Simulation summary

| compound | space group | case | measured | functional | remark | result |
|---|---|---|---|---|---|---|
| MgFeNi2C | P4/mmm | - | - | DFT (LDA) | - | magnetic moment per atom 0.00 μB/atom |
| silver thiophosphate | Pmn2$_{1}$ | Au incorporated on the P sublattice (Au$_\text{P}$), 1 of 4 replaced | undoped Ag3PS4 (Pmn21): optical gap = 2.43 eV (at room temperature, by diffuse reflectance) | DFT-PBEsol | - | calculated largest spacing between adjacent energy levels near the Fermi level 0.626 eV; calculated HOMO-LUMO energy gap ΔE$_{HL}$ 0.000 eV |
| Ru$_{4}$RhAl$_{5}$ | - | slab model of the (110) surface, thickness ≈ 9 Å, indexed as {310} in the underlying cubic cell | - | rev-vdW-DF2 | - | vacuum work function 4.45 eV |
| Sc4RuAg3 | P4/mmm | - | - | PET-MAD-S 1.6 (machine-learned potential) | - | compression modulus 89 GPa |
| MgPd$_{3}$In$_{3}$ | R-3m | - | - | r2SCAN+SOC | - | electronic density of states near the Fermi level (within about 0.4 eV) 0.386 states/eV per atom |
| TaMo$_{3}$S$_{6}$Te$_{2}$ | Cm | - | - | r2SCAN+D3(BJ) | - | average volume per atom 20.1 A^3/atom |
| Pb3S2Se | Immm | (001) surface, 12.7 Å film | - | r2SCAN+SOC | - | CBM depth below vacuum 3.85 eV |
| HfCrAl$_{6}$ | P4/mmm | neutral Cr vacancy defect (v$_\text{Cr}$), pure-element reservoirs, 32-atom supercell | - | MS-PBEl | doubtful: it includes the strain energy of another functional's geometry | E$_{f}$ 1.36 eV |
| Sb$_{2}$STe$_{2}$ | - | two-dimensional structure | - | LAK | doubtful | CBM depth below vacuum 4.38 eV |
| Sr$_{2}$As$_{3}$P$_{3}$ | Cm | - | - | DFT-PBEsol | - | electronic density of states near the Fermi level (within about 0.4 eV) 0.116 states/eV per atom; mixing enthalpy with respect to C2/m SrP$_{3}$ and C2/m SrAs$_{3}$ 34.40 meV per atom |
| MgIr$_{4}$ | I4/m | - | - | PET-MAD-S 1.6 (machine-learned potential) | - | c$_{44}$ 164.9 GPa; Hill-averaged Poisson ratio 0.221; longitudinal wave velocity of the polycrystalline aggregate 4.612 km/s; v$_{t}$ (polycrystal) 2.760 km/s; θ$_{D}$ from elastic constants 374.0 K |
| Mo$_{2}$Ni | I4/mcm | (1 0 1) surface plane, 3.7 Å slab | - | DFT-r2SCAN | - | average nearest-neighbor distance ⟨d$_{NN}$⟩ 2.367 Å; slab thickness d between the centres of the outermost atoms 2.042 Å; min. internuclear distance 2.299 Å |
| lead iodide | P3m1 | two-dimensional structure, 1 monolayer | - | DFT-r2SCAN | - | CBM depth below vacuum 3.64 eV |
| Nb2MnSi2 | P4/mbm | (100) surface, 6.3 Å film | - | DFT-PBEsol | not the ground state | electronic density of states near the Fermi level (within about 0.2 eV) 0.821 states/eV per atom; spin polarization near the Fermi level 37.84 %; maximum local spin moment 1.941 Bohr magnetons |
| AuInTe2 | I-42m | (001) surface, 20.7 Å film | - | optPBE-vdW | doubtful: the cell may not be fully relaxed | CBM depth below vacuum 4.52 eV |
| Pt$_{5}$Al | P4/mmm | (1 0 1) surface plane, 10.8 Å slab | - | r2SCAN+rVV10+SOC | - | electronic density of states near the Fermi level (within about 0.2 eV) 0.833 states/eV per atom |